Computed values

BaAs2P (C2/m, monoclinic); AFQMC on cohesion (against r²SCAN+rVV10); change in cohesive energy on going from DFT to auxiliary-field QMC: -0.20 eV/atom
Sc3PtAl3Si2 (P-62m, hexagonal); r²SCAN+DMFT at 600 K with a fixed double counting; magnetic-ion contribution to the states at the poorer edge of the DMFT gap (0 if there is no gap or a wide band sets it): 0.00 %
Mn6CoRu (P4/mmm, tetragonal); r2SCAN; net spin moment: 1.12 μB per atom
(1 0 1)-oriented PbNdO surface (P4/nmm, tetragonal); r²SCAN+rVV10; E_surf: 0.94 J/m²
(0 0 1)-oriented Ta2Si surface (I4/mcm, tetragonal); r2SCAN; E_surf: 2.81 J/m²
NaGaTe2 (I4/mcm, tetragonal); HSE06 with spin-orbit coupling; calculated band-gap energy: 0.76 eV
NiAlW2O8 (P1); r²SCAN+U; net spin moment: 0.00 μB per atom
cristobalite-type BPO4 (I-4, tetragonal); first-order quasi-harmonic phonons in HSE06 (with r²SCAN's k-mesh correction); HSE06 volume at 300 K including vibrational effects: 10.86 A^3/atom; proportion of the positive thermal expansion contribution cancelled by negative-Grüneisen phonons at 300 K in HSE06: 0.00 % [experimental value: volume = 10.38 Å³/atom (diffraction)]
α-SbO2; derived from r²SCAN and from the RPA on the volume (on r²SCAN's orbitals); contraction due to the RPA correction: 1.2 %
K2NaAlP2 (Ibam); r2SCAN; density ρ: 2.09 g/cm³; signed distance to the hull of all other phases (positive above): -62 meV atom⁻¹; atomisation energy per atom: 2.90 eV/atom [experimental value: K2NaAlP2 (phase not stated): density = 2.1 g/cm³ (orthorhombic, X-ray density)]
Rb2Ba6Sb5HO (I4/mcm, tetragonal); r2SCAN; density ρ: 4.82 g/cm³; signed distance to the hull of all other phases (positive above): 14 meV atom⁻¹; atomisation energy per atom: 3.40 eV/atom
K2PbF4 (P2_1/c, monoclinic); HSE06; calculated minimum direct band gap: 5.61 eV
CaLa2Ag4Zn2Al5 (Immm, orthorhombic); r2SCAN; net spin moment: 0.00 μB per atom
SiAs4Se8 (P-4, tetragonal), scheme: MBD, parts: layers; HSE06 without dispersion (on r²SCAN+rVV10's structures); exfoliation energy per unit area from dispersion-uncorrected HSE06: -1.2 meV/Å^2
Ba10Cu5O17 (Immm, orthorhombic), u: 8.2, double counting: following, bands: r2scan, kelvin: 600; r²SCAN+DMFT at 600 K with U = 8.2 eV; magnetic-ion contribution to the states at the poorer edge of the DMFT gap (0 if there is no gap or a wide band sets it): 0.00 %
V3AlC2 (P6_3/mmc, hexagonal); r2SCAN; cell volume per atom: 10.9 A^3/atom
Ga4Bi3As (P-43m); r²SCAN+rVV10; density ρ: 7.00 g/cm³; signed distance to the hull of all other phases (positive above): 47 meV atom⁻¹; atomisation energy per atom: 2.92 eV/atom; density of states at the Fermi energy: 0.03 per eV per atom
K3PO4 (Pnma); r2SCAN; G: 21 GPa; elastic modulus (E): 55 GPa
(1 0 0)-oriented LaFeO3 perovskite surface (Pnma, orthorhombic); r²SCAN+U; E_surf: 1.21 J/m²
Zn2SiSe4 (I-42m, tetragonal); HSE06; calculated minimum direct band gap: 3.26 eV
(01-13)-oriented 2H-PbI2 surface; r²SCAN+rVV10; E_surf: 0.18 J/m²
AgHg2InSe4 (I-42m, tetragonal); r²SCAN+rVV10; density ρ: 6.89 g/cm³; signed distance to the hull of all other phases (positive above): 13 meV atom⁻¹; atomisation energy per atom: 2.63 eV/atom; density of states at the Fermi energy: 0.00 per eV per atom
MnV2TeO7 (P-1, triclinic); r²SCAN+U; G: 35 GPa; elastic modulus (E): 90 GPa
Co2PS3 (P2_1, monoclinic); r2SCAN; density ρ: 4.99 g/cm³; signed distance to the hull of all other phases (positive above): 36 meV atom⁻¹; atomisation energy per atom: 4.10 eV/atom; density of states at the Fermi energy: 0.22 per eV per atom
cubic Laves phase YCo2 (Fd-3m, cubic); r2SCAN; largest local moment: 1.47 Bohr magnetons; saturation magnetization: 0.50 T; modulus of the electron spin polarization P(E_F): 75 %; energy change from FM to the most stable non-FM ordering: 35 meV per magnetic atom [experimental value: YCo2 (amorphous): saturation moment per atom = 1.07 μB (per Co atom, extrapolated to 0 K)]
SrFeSbO5 (C2/c, monoclinic); HSE06; largest local moment: 3.81 Bohr magnetons; saturation magnetization: 0.00 T; energy change from FM to the most stable non-FM ordering: -17 meV per magnetic atom
LiGe3SbTe5 (Cm, monoclinic); r2SCAN; compression modulus: 29 GPa
(0 0 1)-oriented ScSbTe3 surface (Pnma, orthorhombic); r2SCAN; E_surf: 0.06 J/m²
Ca2ZrTiGe2O10 (P-1); G0W0 with the Bethe-Salpeter equation (from r²SCAN); lowest zero-momentum exciton energy E_X (G0W0/BSE): 4.20 eV; calculated exciton binding energy included in the optical gap: 1.46 eV
HfRhZn (Pnma, orthorhombic); r2SCAN; formation energy: -0.69 eV/atom
MnTi2S6 (P-3m1, trigonal); HSE06; calculated band-gap energy: 0.64 eV
Ta3MnB3 (Cmcm); r2SCAN; net spin moment: 0.25 μB per atom